Formula & Space group & System & Method & Remark & Result & measured \\
\hline
Ca4O6Pd & R-3c, no. 167 & ε_biax = -1.2% in the (0001) plane & DFT (r2SCAN) & - & lattice strain Δd/d_0 of the (0001) planes 0.737 % & - \\
C3Ge2Pb5 & P3m1, no. 156 & - & rev-vdW-DF2 & - & lattice constant a 3.723 Å; lattice parameter c 19.52 Å; mass density 8.629 g/cc; average nearest-neighbour interatomic distance 2.486 Å; minimum first-shell coordination distance d_min of Pb 2.292 Å; largest Pb–ligand distance in the first coordination shell 3.015 Å & - \\
Si3Sn & P3m1, no. 156 & uniaxially strained by -0.8% along [11-20] & MS2 & doubtful: it includes the strain energy of another functional's geometry & strain energy E_s 1.567 meV/atom & - \\
MoSeTe & P63mc, no. 186 & - & GW (G0W0@PBE) & - & computed energy gap 0.96 eV & - \\
2H-SnS2 & P-3m1 & - & DFT (r2SCAN) & doubtful: it includes the strain energy of another functional's geometry & E_form -0.49 eV atom⁻¹ & formation enthalpy = -167.4 kJ/mol, or -0.5783 eV/atom (298 K) \\
AlIn3N4 & Cm, no. 8 & - & GFN1-xTB (tight binding) & - & average volume per atom 16.1 Å³/atom & - \\
InSb3S6 & R3m & - & PET-OMAD-S+D3(BJ) (machine-learned potential) & without LO-TO splitting & highest Γ-point phonon frequency 304 1/cm & - \\
cubic perovskite CoO3Sr & Pm-3m, no. 221 & nonmagnetic calculation & DFT (PBE) & - & lattice constant a 3.817 Å; mass density 5.809 g/cc; average nearest-neighbour interatomic distance 2.067 Å & CoO3Sr (Pm-3m): a = 3.829 Å (diffraction); CoO3Sr (perovskite, Pm-3m): density = 5.605 g/cm³ (from unit-cell volume) \\